Calculated properties

DFT (PBE) gives Sc$_5$InN$_6$ (space group C2/m) (+1% (001) biaxial strain) a mean atomic volume of 11.9 Å³/atom.
DFT (PBEsol) gives cristobalite-type GeO$_2$ (space group P4$_1$2$_1$2) (+1% uniaxial deformation along [110]) a unit cell dimension a of 4.998 Å, a c-axis length of 7.172 Å, a ρ of 3.880 g/cm³, a ⟨d$_{NN}$⟩ of 1.753 Å, a minimum distance from Ge to its nearest neighbors of 1.753 Å and a longest center-to-vertex distance in the Ge coordination polyhedron of 1.756 Å. Experiment gives unstrained GeO2 (tetragonal, P42/mnm) a density of 6.239 g/cm³ (298 K). Experiment gives unstrained GeO2 (α-cristobalite type, P41212) a = 4.99, c = 7.06 Å.
PBEsol+D3(BJ) predicts that ordered In$_{0.5}$Al$_{1.5}$O$_3$ (space group R3) (+2% (0001) biaxial strain) has a theoretical band-gap energy of 3.23 eV.
DFT (PBEsol) gives ordered Mg$_{0.5}$Cd$_{0.25}$Zn$_{0.25}$O (space group C2) (remark: doubtful) a harmonic mean of the directional hole effective masses of 1.107 m_0.
DFT (PBE) gives CsGeI$_3$ (space group P4/mbm) (in the CsSnI$_3$ lattice) a ⟨d$_{NN}$⟩ of 3.364 Å and a mean distance d$_{avg}$ of the 6 nearest atoms from the Ge site of 3.132 Å.
DFT-LDA predicts that L12 Ni$_3$Ge (remark: without LO-TO splitting) has a maximum zone-center phonon frequency (no LO-TO splitting) of 308 cm^-1.
MEAM (force field) predicts that Mn2Fe2CoNi3 (space group P4mm) has a stiffness matrix element C44 of 76.03 GPa, a Poisson's ratio (Hill) of 0.338, a v$_L$ (polycrystal) of 5.628 km s⁻¹, a polycrystalline transverse sound velocity of 2.782 km s⁻¹ and a Debye temperature from elastic constants of 411.4 K.
r2SCAN meta-GGA gives Li$_4$Ti$_2$PbSiO$_{10}$ (space group P$\bar{4}$m2) (in the Li$_4$Ti$_2$SiGeO$_{10}$ lattice) an electron band mass of 2.44 m_0.
r2SCAN meta-GGA gives Li$_4$MnNi$_3$O$_8$ (space group R$\bar{3}$m) a theoretical lowest unoccupied minus highest occupied band energy on the Brillouin-zone sampling grid (can exceed the band gap, 0 if smaller than 0.1 eV) of 0.00 eV.
PET-OMAD-S (machine-learned potential) gives wurtzite InN a Hill-averaged shear modulus G$_H$ of 48.49 GPa, a Hill Young's modulus E$_H$ of 129.3 GPa, a stiffness matrix element C11 of 198.3 GPa, a stiffness matrix element C12 of 102.5 GPa, a stiffness matrix element C13 of 86.64 GPa and a stiffness matrix element C33 of 214.1 GPa. Measurements on it find a C12 of 104 GPa (wurtzite, 300 K). Measurements on InN (P63mc) find a C11 of 225 GPa (film, grazing-incidence inelastic x-ray scattering), a C13 of 108 GPa (film, grazing-incidence inelastic x-ray scattering) and a C33 of 265 GPa (film, grazing-incidence inelastic x-ray scattering).
r2SCAN meta-GGA predicts that rock-salt MgSe (+0.75% uniaxial deformation along [110]) has a minimum optical phonon frequency ω$_{min}$ at the Γ point (imaginary modes negative) of 176.2 cm^-1, an average high-frequency dielectric constant of 5.758 and a long-wavelength index of refraction (isotropic average) of 2.400. When unstrained MgSe (rock salt, Fm-3m) is measured, the refractive index is 2.44 (at 589 nm). When unstrained MgSe (rock-salt, Fm-3m) is measured, the electronic permittivity is 5.95.
optB88-vdW gives MoRuN (space group I$\bar{4}$m2) a near-Fermi-level density of states (DOS, window half-width ≈ 0.2 eV) of 0.836 states/eV per atom.
DFT (PBE) predicts that ordered Ge$_{0.5}$Si$_{0.5}$O$_2$ (space group C2) (+1.2% uniaxial deformation along [100]) has a mean atomic volume of 16.4 Å³/atom.
DFT (PBE) gives ZrCuPb (space group P63/mmc) (on the lattice of GdCuPb) (remark: doubtful) a near-Fermi-level density of states (DOS, window half-width ≈ 0.2 eV) of 0.654 states/eV per atom.
DFT (PBE) gives Mn$_2$AuAl (space group P4/mmm) (remark: doubtful: it includes the strain energy of another functional's geometry) a formation energy per atom of -0.12 eV atom⁻¹.
Tersoff (force field) predicts that GeSi$_2$ (space group P$\bar{3}$m1) (+1.2% uniaxial deformation along [1$\bar{1}$00]) has a minimum optical phonon frequency ω$_{min}$ at the Γ point (imaginary modes negative) of 111.3 cm^-1.